MgSiAsP (space group I212121); WC; atomic volume: 22.2 A^3/atom
cobalt boride Co2B (space group C2/m); DFT (LDA); total magnetic moment per atom: 0.54 μ_B/atom; vs experimental value: Co2B (I4/mcm): net moment 0.54 μB/atom (at a low temperature, by magnetometry, on a single crystal)
RbAgAu2Se2 (space group C2/m), on the lattice of CsAgAu2Se2; HLE16; calculated minimum direct band gap: 3.356 eV
CsBa2TlI6 (space group R3); PET-MAD-S 1.6 (machine-learned potential); lowest zone-center optical phonon frequency (negative if imaginary): 22.71 cm-1
Cs2InBiIBr5 (space group P1); DFT-r2SCAN (remark: doubtful); calculated energy band gap: 1.10 eV
copper thallium indium selenide Cu2TlInSe4 (space group I-4); PET-OMAD-S (machine-learned potential); heat of formation: -0.30 eV atom⁻¹
lead oxide PbO (space group Fm-3m), on the lattice of BaO; DFT-PBEsol; calculated energy band gap: 0.00 eV; vs experimental value: unstrained PbO (phase not stated): band gap 2.0 eV
thallium cadmium fluoride Tl2CdF4 (space group I4/mmm), on the lattice of Tl2ZnF4; HSEsol; calculated energy band gap: 4.30 eV
SrGeTeO6 (space group P312); DFT-PBEsol; atomic volume: 13.5 A^3/atom; vs experimental value: volume 13.34 Å³/atom (diffraction)
GaAl4As5 (space group I-4m2); MACE-MPA-0 (machine-learned potential); K_0: 81 GPa
Zn4AsPN6 (space group Cm); DFT-PBEsol; calculated energy band gap: 1.99 eV
ilmenite-type ZnSnO3 (space group R-3); DFT-r2SCAN; calculated energy band gap: 2.20 eV; vs experimental value: band gap 3.7 eV (powder, optical absorption)
RaAuTeF (space group P4/nmm); mBJ; CBM effective mass: 0.37 m0
cesium silver rhodium chloride Cs2AgRhCl6 (space group P-3m1), +1% biaxial strain in the (10-10) plane; DFT-PBEsol; static dielectric constant: 6.9
OsSi4Sb4 (space group P1); DFT-r2SCAN; calculated energy band gap: 1.10 eV
MgAg2SnS4 (space group I-4); PET-OMat-S (machine-learned potential); Hill shear modulus: 14.60 GPa; Young's modulus (Voigt–Reuss–Hill average): 39.98 GPa; stiffness matrix element C11: 62.63 GPa; stiffness matrix element C12: 46.30 GPa; stiffness matrix element C13: 44.67 GPa; stiffness matrix element C33: 61.96 GPa
Lu2Ge2O7 (space group C2/m); SevenNet-l3i5 (machine-learned potential); heat of formation: -2.65 eV atom⁻¹
Y-Ag-Ga compound YAgGa (space group P6_3/mmc); PET-OMAD-S (machine-learned potential); lowest zone-center optical phonon frequency (negative if imaginary): -43.26 cm-1
Ni-Ag compound Ni4Ag (space group R-3m), on the lattice of Pd4Ag; DFT-PBEsol; lowest zone-center optical phonon frequency (negative if imaginary): -35.55 cm-1
Pb3Sn3SeS5 (space group Cm), -0.75% biaxial strain in the (100) plane; MACE-MPA-0 (machine-learned potential) (remark: without LO-TO splitting); ω_max(Γ): 222 cm-1
L10 PdCu (space group P4/mmm); rMS-RPBEl; ΔE relative to the CsCl-type structure: 1.13 meV per atom
cesium silver chloride Cs2AgCl7 (space group I4/mmm), +0.8% uniaxial strain along [001]; DFT-r2SCAN; cell parameter a: 7.691 Å; unit cell dimension c: 10.63 Å; calculated density: 3.285 g cm⁻³; mean nearest-neighbour distance: 2.616 Å; shortest Cl–neighbor distance in the first coordination shell: 2.295 Å; d_max from Cl to its first coordination shell: 2.326 Å
tin molybdenum sulfide SnMoS4 (space group Pm); rVV10 (remark: without LO-TO splitting); ω_max(Γ): 359 cm-1
scandium zinc titanium oxide Sc2ZnTiO6 (space group R-3); DFT (LDA); hole eff. mass (directional harmonic avg.): 1.035 m0
Na2Ga2SeTe3 (space group C2); r2SCAN+D3(BJ)+SOC; CBM effective mass: 0.24 m0
Sr2O5I (space group C2); DFT-HSE06; heat of formation: -1.62 eV atom⁻¹
CaTlSbBr5Cl (space group P1); DFT-PBEsol (remark: doubtful); CBM effective mass: 0.75 m0
HfZrS3Te (space group Cm); HSE06+D3(BJ); calculated energy band gap: 0.28 eV
LaRu2Si2N (space group I4/mmm), +3% uniaxial strain along [110]; optB88-vdW; atomic volume: 16.5 A^3/atom
Zr-Ni-Zn-Al compound Zr2Ni4ZnAl (space group P-3m1); DFT-HSE06; heat of formation: -0.53 eV atom⁻¹
SrAsH (space group P2_1/m), +0.8% biaxial strain in the (010) plane; DFT-PBEsol (remark: without LO-TO splitting); ω_max(Γ): 1870 cm-1
ScAl2CNO (space group R-3m), +3% uniaxial strain along [11-20]; DFT-HSE06; atomic volume: 11.2 A^3/atom